Simulation summary

| crystal | symmetry | case | lab value | functional | remark | result |
|---|---|---|---|---|---|---|
| ScTi<sub>5</sub>N<sub>6</sub> | #12 | - | - | PET-MAD-S 1.6 (machine-learned potential) | - | shear modulus (Hill average) 157.8 GPa; Young's modulus (Hill average) 388.3 GPa; Poisson's ratio (Hill average) 0.230; longitudinal speed of sound in a polycrystal 9.312 km/s; transverse speed of sound in a polycrystal 5.513 km/s; elastic Debye temperature 849.1 K |
| AlSb | - | - | Poisson's ratio 0.268 (isotropic average of measured elastic constants), Knoop hardness 4 GPa, longitudinal speed of sound 4.91 km/s, transverse speed of sound 2.84 km/s, Debye temperature 292 K (referred to 0 K) | r2SCAN meta-GGA | - | Poisson's ratio (Hill average) 0.257; Vickers hardness (empirical estimate) 4.886 GPa; longitudinal speed of sound in a polycrystal 4.869 km/s; transverse speed of sound in a polycrystal 2.783 km/s; elastic Debye temperature 297.8 K |
| KZnP | P-6m2 | - | - | BEEF-vdW | - | energy of formation -0.5 eV per atom |
| Sn<sub>4</sub>CGe<sub>3</sub> | #156 | - | - | DFT (PBEsol) | - | shear modulus (Hill average) 27.34 GPa; Young's modulus (Hill average) 71.02 GPa; elastic constant C11 89.72 GPa; elastic constant C12 40.43 GPa; elastic constant C13 36.24 GPa; elastic constant C33 130.4 GPa |
| MgBeSe2 | I-42d | - | - | BEEF-vdW | - | volume 22 Å³ per atom |
| PbGe13Si2 | P3m1 | - | - | r2SCAN meta-GGA | - | volume 23 Å³ per atom |
| gamma-TeO<sub>2</sub> | - | ε_[001] = +1%, uniaxial | unstrained TeO2 (P212121): volume 15.23 Å³/atom (diffraction) | rVV10 | - | volume 16 Å³ per atom |
| Ti<sub>3</sub>Rh<sub>6</sub>MnFe<sub>2</sub> | #12 | - | - | DFT (PBEsol) | not the ground state | energy of formation -0.5 eV per atom |